In3AlP2Sb2 (Cmm2) (on the lattice of In3AlP2As2) was studied in evGW0@r²SCAN, where its calculated bandgap equals 1.07 eV.

W2Ru3Pt3 (P-6m2) was studied in HSE06, where its calculated bandgap equals 0.00 eV.

Within HSE06, YBS3 (C2/m) is found to have a calculated bandgap of 2.39 eV.

Within AM05, FrRbAg2Te2 (P-3m1) (at 3 GPa) is found to have a calculated bandgap of 0.62 eV.

Within HSE06, Na2GeBrCl3 (Amm2) is found to have a calculated bandgap of 3.89 eV.

MoCr7 (I4/mmm) (+2% biaxial strain in the (001) plane, other dimensions held) was studied in HSE06, where its calculated bandgap equals 0.00 eV.

Sr3BrCl5 (Amm2) (on the lattice of Ba3BrCl5) was studied in r²SCAN, where its calculated bandgap equals 5.29 eV.

Within LMBJ, Pb2SnSe3 (Immm) (on the lattice of Pb2SnS3) is found to have a calculated bandgap of 0.00 eV. Experiment gives Pb2SnSe3 (alloy, Fm-3m) a band gap of 0.1 eV (film, doped, 2 K, infrared Landau-level magneto-spectroscopy).